Simulation summary

When Ba2CaO2I2 [I4/mmm] is calculated with r2SCAN+rVV10, the calculated least direct gap is 3.57 eV and the calculated band gap with spin-orbit coupling is 3.47 eV.
When Ag2Te2S5 [Ima2] is calculated with DFT-HSE06, the calculated least direct gap is 1.21 eV, the calculated band gap with spin-orbit coupling is 1.01 eV and the calculated least direct gap with spin-orbit coupling is 1.18 eV.
We ran DFT-r2SCAN on LiTiON [Pmmn] and found that its calculated least direct gap is 1.41 eV.
When PbV6O11 [C2/m] is calculated with DFT-HSE06, the calculated least direct gap is 1.25 eV.
We ran r2SCAN+rVV10 on perfluoropentacene (C22F14) [P21/c] and found that its calculated least direct gap is 0.37 eV. In the lab, C22F14 (P21/c) shows an optical gap of 1.78 eV (film, spectroscopic ellipsometry).
We ran DFT-HSE06 on TaSbO4 [Cmc21] and found that its calculated least direct gap is 4.18 eV, its calculated band gap with spin-orbit coupling is 3.87 eV and its calculated least direct gap with spin-orbit coupling is 4.15 eV. Measurements on TaSbO4 (Pna21) find a band gap of 3.7 eV (powder, diffuse reflectance).
We ran DFT-HSE06 on CeS3 [P21/m] and found that its calculated least direct gap is 1.76 eV and its calculated band gap with spin-orbit coupling is 1.61 eV.
We ran r2SCAN+rVV10 on C12H17Cl3N2Pd [P-1] and found that its calculated least direct gap is 2.81 eV.
We ran DFT-HSE06 on Ba6Zn6ZrS14 [I4/mcm] and found that its calculated least direct gap is 2.66 eV and its calculated band gap with spin-orbit coupling is 2.61 eV.
We ran DFT-HSE06 on Li3Zn2SbO6 [C2/m] and found that its calculated least direct gap is 4.71 eV, its calculated band gap with spin-orbit coupling is 4.55 eV and its calculated least direct gap with spin-orbit coupling is 4.72 eV.
When Ba2NAt [R-3m] is calculated with DFT-HSE06, the calculated least direct gap is 1.96 eV, the calculated band gap with spin-orbit coupling is 1.95 eV and the calculated least direct gap with spin-orbit coupling is 1.95 eV.
When SrCu(SO4)2 [P-1] is calculated with DFT-HSE06, the calculated least direct gap is 4.13 eV.